{"compound": "Bi2 La3 Sb1", "space_group": "P3̄m1, No. 164", "method": "DFT (LDA)", "remark": "without LO-TO splitting", "top zone-centre optical mode [1/cm]": 148}
{"compound": "Br2 Cl6 I3 Sb1", "space_group": "P1̄, No. 2", "system": "at 4.5 GPa", "method": "HSE06+D3(BJ)", "remark": "without LO-TO splitting", "top zone-centre optical mode [1/cm]": 398}
{"compound": "In1 Li2 Ru1", "space_group": "F4̄3m, No. 216", "method": "BEEF-vdW", "remark": "without LO-TO splitting", "top zone-centre optical mode [1/cm]": 468}
{"compound": "rock-salt TiN", "space_group": "Fm-3m", "system": "+1% biaxial strain in the (111) plane", "method": "PET-MAD-S 1.6 (machine-learned potential)", "remark": "without LO-TO splitting", "top zone-centre optical mode [1/cm]": 523}
{"compound": "MgLaPd2Ga", "space_group": "I-4m2", "method": "MACE-MPA-0 (machine-learned potential)", "remark": "without LO-TO splitting", "top zone-centre optical mode [1/cm]": 232}
{"compound": "CdAl2S4", "space_group": "P-42m", "method": "MACE-MPA-0 (machine-learned potential)", "remark": "without LO-TO splitting", "top zone-centre optical mode [1/cm]": 444, "lab value": "CdAl2S4 (I-4): highest zone-centre phonon 446.9 cm⁻¹ (single crystal, Raman scattering at room temperature)"}
{"compound": "Nb1 V4 Zr1", "space_group": "F4̄3m, No. 216", "system": "+1% strain along [111], no Poisson relaxation", "method": "DFT-PBEsol", "remark": "without LO-TO splitting", "top zone-centre optical mode [1/cm]": 303}
{"compound": "GeBiTe3", "space_group": "R-3", "method": "r²SCAN+D3(BJ)", "remark": "without LO-TO splitting", "top zone-centre optical mode [1/cm]": 289}
{"compound": "Mn1 Nb2 V1", "space_group": "Fm3̄m, No. 225", "method": "DFT-r2SCAN", "remark": "without LO-TO splitting", "top zone-centre optical mode [1/cm]": 271}
{"compound": "Ge2 Pb1 Si8 Sn1", "space_group": "P1, No. 1", "method": "PET-OMat-S (machine-learned potential)", "remark": "without LO-TO splitting", "top zone-centre optical mode [1/cm]": 485}
{"compound": "Al1 La1 Te2", "space_group": "Pm, No. 6", "method": "PET-OMat-S (machine-learned potential)", "remark": "without LO-TO splitting", "top zone-centre optical mode [1/cm]": 270}
{"compound": "As4 Se5", "space_group": "P2₁/m, No. 11", "system": "at 3 GPa", "method": "HSE06+D3(BJ)", "remark": "without LO-TO splitting", "top zone-centre optical mode [1/cm]": 278}
{"compound": "Al3 Ni1 Pt2", "space_group": "R3m, No. 160", "system": "+1% biaxial strain in (112̄0), no Poisson relaxation", "method": "SevenNet-l3i5 (machine-learned potential)", "remark": "without LO-TO splitting", "top zone-centre optical mode [1/cm]": 284}
{"compound": "As5 P3", "space_group": "P3m1, No. 156", "system": "uniaxially strained by +1% along [112̄0]", "method": "r²SCAN+D3(BJ)", "remark": "without LO-TO splitting", "top zone-centre optical mode [1/cm]": 402}
{"compound": "In3Al2P2Sb3", "space_group": "R3m", "method": "N12", "remark": "without LO-TO splitting", "top zone-centre optical mode [1/cm]": 421}
{"compound": "As1 In1 S3", "space_group": "C2/m, No. 12", "method": "PET-OMAD-S+D3(BJ) (machine-learned potential)", "remark": "without LO-TO splitting", "top zone-centre optical mode [1/cm]": 338}